Simulation summary

At the GGA-PBEsol level, Hf2TiTaN in P4/mmm shows an elastic constant C33 of 277.9 GPa, an elastic constant C44 of 115.1 GPa, a Drude plasma energy (mean over directions) of 4.561 eV, a Drude plasma energy (in the basal plane) of 4.606 eV, a Drude plasma energy (along c) of 4.472 eV and a resistivity times mean free path, ρλ (mean over directions) of 10.98 10⁻¹⁶ Ω m².
According to GGA-PBEsol, In4Al2N3Sb3 in P3m1 has an elastic constant C33 of 126.4 GPa, an elastic constant C44 of 16.10 GPa, a Poisson's ratio (Hill average) of 0.380, a longitudinal speed of sound in a polycrystal of 3.967 km/s, a transverse speed of sound in a polycrystal of 1.748 km/s and an elastic Debye temperature of 209.1 K.
At the rVV10 level, ZrSn2S2Se4 in P3m1 shows an elastic constant C33 of 36.55 GPa, an elastic constant C44 of 9.59 GPa and a Poisson's ratio (Hill average) of 0.268.
According to GGA-PBEsol, Al<sub>2</sub>Te<sub>4</sub>Se in No. 87 has an elastic constant C33 of 75.83 GPa, an elastic constant C44 of 17.70 GPa, a highest zone-centre vibration of the computed cell of 332.5 cm⁻¹, an energy of mixing from Al2Se5 and Al2Te5 in the I4/m structure of 76.17 meV/atom, a Poisson's ratio (Hill average) of 0.173 and a longitudinal speed of sound in a polycrystal of 3.125 km/s.
At the GGA-PBEsol level, LaPt2Al2 in P4/mmm shows an elastic constant C33 of 268.1 GPa, an elastic constant C44 of 48.88 GPa, a Drude plasma energy (mean over directions) of 5.759 eV, a Drude plasma energy (in the basal plane) of 6.565 eV, a Drude plasma energy (along c) of 3.650 eV and a resistivity times mean free path, ρλ (mean over directions) of 9.705 10⁻¹⁶ Ω m².
At the GGA-PBEsol level, V<sub>2</sub>TiTa<sub>3</sub>C<sub>6</sub> in No. 156 shows an elastic constant C33 of 551.8 GPa, an elastic constant C44 of 244.3 GPa, a Poisson's ratio (Hill average) of 0.224, a longitudinal speed of sound in a polycrystal of 7.607 km/s, a transverse speed of sound in a polycrystal of 4.536 km/s and an elastic Debye temperature of 692.4 K.
At the GGA-PBEsol level, Zr<sub>2</sub>As in No. 139 shows an elastic constant C33 of 258.9 GPa, an elastic constant C44 of 50.07 GPa, a Poisson's ratio (Hill average) of 0.323, a longitudinal speed of sound in a polycrystal of 5.271 km/s, a transverse speed of sound in a polycrystal of 2.695 km/s and an elastic Debye temperature of 336.2 K.
At the r²SCAN level, ZnYLaCa in No. 139 shows an elastic constant C33 of 42.17 GPa, an elastic constant C44 of 23.38 GPa, a Poisson's ratio (Hill average) of 0.232, a longitudinal speed of sound in a polycrystal of 3.704 km/s, a transverse speed of sound in a polycrystal of 2.188 km/s and an elastic Debye temperature of 227.1 K.
According to GGA-PBEsol, InLiCs<sub>2</sub>F<sub>6</sub> in No. 164 has an elastic constant C33 of 69.56 GPa, an elastic constant C44 of 3.69 GPa, a Poisson's ratio (Hill average) of 0.334, a longitudinal speed of sound in a polycrystal of 2.763 km/s, a transverse speed of sound in a polycrystal of 1.378 km/s and an elastic Debye temperature of 174.9 K.
According to HSE, Al<sub>5</sub>ZrTaTi in No. 123 has an elastic constant C33 of 235.4 GPa, an elastic constant C44 of 100.8 GPa, a Poisson's ratio (Hill average) of 0.222, a longitudinal speed of sound in a polycrystal of 6.441 km/s, a transverse speed of sound in a polycrystal of 3.850 km/s and an elastic Debye temperature of 496.1 K.
At the GGA-PBEsol level, BeKP in No. 187 shows an elastic constant C33 of 80.11 GPa, an elastic constant C44 of 21.10 GPa, a Poisson's ratio (Hill average) of 0.200, a longitudinal speed of sound in a polycrystal of 6.688 km/s, a transverse speed of sound in a polycrystal of 4.096 km/s and an elastic Debye temperature of 493.0 K.
According to HSEsol, ZrTi2AlB in P4/mmm has an elastic constant C33 of 349.8 GPa, an elastic constant C44 of 83.23 GPa, a Poisson's ratio (Hill average) of 0.194, a longitudinal speed of sound in a polycrystal of 7.949 km/s, a transverse speed of sound in a polycrystal of 4.898 km/s and an elastic Debye temperature of 633.8 K.
At the GGA-PBEsol level, ScNiZn4 in P-6m2 shows an elastic constant C33 of 227.2 GPa, an elastic constant C44 of 58.95 GPa, a Drude plasma energy (mean over directions) of 4.177 eV, a Drude plasma energy (in the basal plane) of 3.699 eV, a Drude plasma energy (along c) of 4.997 eV and a resistivity times mean free path, ρλ (mean over directions) of 13.62 10⁻¹⁶ Ω m².
According to r²SCAN, Ta2NbGa2 in P4/mbm has an elastic constant C33 of 290.0 GPa, an elastic constant C44 of 144.2 GPa, a Poisson's ratio (Hill average) of 0.253, a longitudinal speed of sound in a polycrystal of 5.373 km/s, a transverse speed of sound in a polycrystal of 3.090 km/s and an elastic Debye temperature of 401.0 K.
At the GGA-PBEsol level, Au<sub>3</sub>ZnTa<sub>4</sub>Zr<sub>4</sub> in No. 107 shows an elastic constant C33 of 222.1 GPa, an elastic constant C44 of 69.79 GPa, a Poisson's ratio (Hill average) of 0.338, a longitudinal speed of sound in a polycrystal of 4.222 km/s, a transverse speed of sound in a polycrystal of 2.089 km/s and an elastic Debye temperature of 264.1 K.
According to GGA-PBEsol, Cu3Rh2Pt in P3m1 has an elastic constant C33 of 359.5 GPa, an elastic constant C44 of 75.73 GPa, a Drude plasma energy (mean over directions) of 5.730 eV, a Drude plasma energy (in the basal plane) of 6.280 eV, a Drude plasma energy (along c) of 4.429 eV and a resistivity times mean free path, ρλ (mean over directions) of 6.557 10⁻¹⁶ Ω m².
According to rev-vdW-DF2, Nb2Se in P4/nmm has an elastic constant C33 of 75.11 GPa, an elastic constant C44 of 24.14 GPa and a Poisson's ratio (Hill average) of 0.267.
At the HSE level, PtZnH<sub>6</sub> in No. 148 shows an elastic constant C33 of 93.52 GPa, an elastic constant C44 of 21.11 GPa, a Poisson's ratio (Hill average) of 0.180, a longitudinal speed of sound in a polycrystal of 3.079 km/s, a transverse speed of sound in a polycrystal of 1.923 km/s and an elastic Debye temperature of 307.5 K.
At the HSE level, HfTaCu in P4/nmm shows an elastic constant C33 of 223.0 GPa, an elastic constant C44 of 70.92 GPa, a Poisson's ratio (Hill average) of 0.308, a longitudinal speed of sound in a polycrystal of 4.127 km/s, a transverse speed of sound in a polycrystal of 2.173 km/s and an elastic Debye temperature of 279.0 K.
According to GGA-PBEsol, KBSiS<sub>4</sub> in No. 82 has an elastic constant C33 of 50.52 GPa, an elastic constant C44 of 3.70 GPa and a Poisson's ratio (Hill average) of 0.385.
At the GGA-PBEsol level, Ru<sub>2</sub>YSb<sub>2</sub> in No. 139 shows an elastic constant C33 of 208.6 GPa, an elastic constant C44 of 33.99 GPa, a Drude plasma energy (mean over directions) of 3.699 eV, a Drude plasma energy (in the basal plane) of 2.995 eV, a Drude plasma energy (along c) of 4.808 eV and a resistivity times mean free path, ρλ (mean over directions) of 18.72 10⁻¹⁶ Ω m².
At the GGA-PBEsol level, Y2PdAg in P4/mmm shows an elastic constant C33 of 114.7 GPa, an elastic constant C44 of 33.85 GPa, a Poisson's ratio (Hill average) of 0.336, a longitudinal speed of sound in a polycrystal of 4.148 km/s, a transverse speed of sound in a polycrystal of 2.060 km/s and an elastic Debye temperature of 246.1 K.
According to GGA-PBEsol, Sn<sub>4</sub>AuCo in No. 123 has an elastic constant C33 of 124.1 GPa, an elastic constant C44 of 19.38 GPa, a Poisson's ratio (Hill average) of 0.379, a longitudinal speed of sound in a polycrystal of 3.598 km/s, a transverse speed of sound in a polycrystal of 1.589 km/s and an elastic Debye temperature of 191.2 K.
At the GGA-PBEsol level, Zr<sub>4</sub>Sc in No. 87 shows an elastic constant C33 of 109.9 GPa, an elastic constant C44 of 47.57 GPa, a Drude plasma energy (mean over directions) of 4.562 eV, a Drude plasma energy (in the basal plane) of 4.502 eV, a Drude plasma energy (along c) of 4.679 eV and a resistivity times mean free path, ρλ (mean over directions) of 8.673 10⁻¹⁶ Ω m².
According to rVV10, Re<sub>3</sub>TiS<sub>5</sub>Te<sub>3</sub> in No. 156 has an elastic constant C33 of 57.34 GPa, an elastic constant C44 of 12.05 GPa and a Poisson's ratio (Hill average) of 0.357.
According to GGA-PBEsol, NaO<sub>3</sub>At in No. 161 has an elastic constant C33 of 73.88 GPa, an elastic constant C44 of 30.34 GPa, a highest zone-centre vibration of the computed cell of 671.7 cm⁻¹, a Poisson's ratio (Hill average) of 0.267, a longitudinal speed of sound in a polycrystal of 3.922 km/s and a transverse speed of sound in a polycrystal of 2.211 km/s.
In experiments on InAs (F-43m), the Poisson's ratio is 0.282 (isotropic average of measured elastic constants), the Knoop hardness is 3.8 GPa, the longitudinal speed of sound is 4.2 km/s and the transverse speed of sound is 2.35 km/s. According to r²SCAN, InAs in No. 136 has an elastic constant C33 of 103.7 GPa, an elastic constant C44 of 21.23 GPa, a Poisson's ratio (Hill average) of 0.407, a Vickers hardness (empirical estimate) of 1.576 GPa, a longitudinal speed of sound in a polycrystal of 3.565 km/s and a transverse speed of sound in a polycrystal of 1.411 km/s.
According to GGA-PBEsol, AuNi<sub>2</sub>Lu<sub>3</sub> in No. 123 has an elastic constant C33 of 169.8 GPa, an elastic constant C44 of 45.01 GPa, a Poisson's ratio (Hill average) of 0.321, a longitudinal speed of sound in a polycrystal of 3.601 km/s, a transverse speed of sound in a polycrystal of 1.848 km/s and an elastic Debye temperature of 233.1 K.
At the GGA-PBEsol level, WB<sub>2</sub> in No. 166 shows an elastic constant C33 of 931.6 GPa, an elastic constant C44 of 294.0 GPa, a Poisson's ratio (Hill average) of 0.195, a longitudinal speed of sound in a polycrystal of 7.391 km/s, a transverse speed of sound in a polycrystal of 4.550 km/s and an elastic Debye temperature of 706.8 K.
According to GGA-PBEsol, Hg<sub>2</sub>LiBSe<sub>4</sub> in No. 82 has an elastic constant C33 of 64.61 GPa, an elastic constant C44 of 22.25 GPa, a Poisson's ratio (Hill average) of 0.328, a longitudinal speed of sound in a polycrystal of 3.359 km/s, a transverse speed of sound in a polycrystal of 1.699 km/s and an elastic Debye temperature of 200.8 K.
At the r²SCAN+D3(BJ) level, TaMoS<sub>2</sub>Se<sub>2</sub> in No. 187 shows an elastic constant C33 of 54.61 GPa, an elastic constant C44 of 12.10 GPa and a Poisson's ratio (Hill average) of 0.247.
In the lab, MgCO3 (R-3c) shows a C33 of 156 GPa (magnesite), a C44 of 54.8 GPa (magnesite, 298 K), a Poisson's ratio of 0.25, a longitudinal speed of sound of 8.2 km/s (magnesite), a transverse speed of sound of 4.751 km/s (calcite type, 298 K, Hill average of single-crystal stiffnesses, ultrasonic pulse) and a Debye temperature of 746.8 K (single crystal, 298 K, from elastic constants, Hill average from single-crystal elastic constants, ultrasonic pulse). According to r²SCAN, magnesite (MgCO<sub>3</sub>) in No. 167 has an elastic constant C33 of 162.8 GPa, an elastic constant C44 of 61.10 GPa, a Poisson's ratio (Hill average) of 0.245, a longitudinal speed of sound in a polycrystal of 8.489 km/s, a transverse speed of sound in a polycrystal of 4.930 km/s and an elastic Debye temperature of 776.4 K.